{"compound": "SrFe2Bi2", "space_group": "Pm", "method": "PBE", "largest local magnetic moment (spin contribution) [Bohr magnetons]": 2.700}
{"compound": "Mg3Cr6Pt5Cd", "space_group": "R3m", "method": "PBE", "largest local magnetic moment (spin contribution) [Bohr magnetons]": 3.500}
{"compound": "YMn16Ga12", "space_group": "I-43m", "method": "PBE", "largest local magnetic moment (spin contribution) [Bohr magnetons]": 3.100}
{"compound": "rutile-type CoF2", "method": "PBEsol+U", "largest local magnetic moment (spin contribution) [Bohr magnetons]": 2.745, "measured": "ordered moment 2.57 μB (for Co, at a low temperature)"}
{"compound": "TiBrCl", "space_group": "P4/nmm", "method": "PBE", "largest local magnetic moment (spin contribution) [Bohr magnetons]": 1.636}
{"compound": "CsInV2O7", "space_group": "P2/c", "method": "r2SCAN", "largest local magnetic moment (spin contribution) [Bohr magnetons]": 0.000}
{"compound": "rhombohedral BiFeO3", "method": "r2SCAN", "largest local magnetic moment (spin contribution) [Bohr magnetons]": 3.758, "measured": "ordered moment 3.75 μB (R3c, for Fe)"}
{"compound": "CaCu3V4O12", "space_group": "C2/m", "method": "r2SCAN", "largest local magnetic moment (spin contribution) [Bohr magnetons]": 0.880}
{"compound": "LaReFe9Co2", "space_group": "Imm2", "method": "PBE", "largest local magnetic moment (spin contribution) [Bohr magnetons]": 2.400}
{"compound": "Na2CoGeO4", "space_group": "Pmn21", "method": "PBEsol", "largest local magnetic moment (spin contribution) [Bohr magnetons]": 2.490, "measured": "Na2CoGeO4 (phase not stated): ordered moment 3 μB (for Co, 1.2 K)"}
{"compound": "VNbN2", "space_group": "P4/mmm", "method": "HSE06", "largest local magnetic moment (spin contribution) [Bohr magnetons]": 1.862}
{"compound": "Sr3CaV2O9", "space_group": "P-62c", "method": "r2SCAN", "largest local magnetic moment (spin contribution) [Bohr magnetons]": 0.000}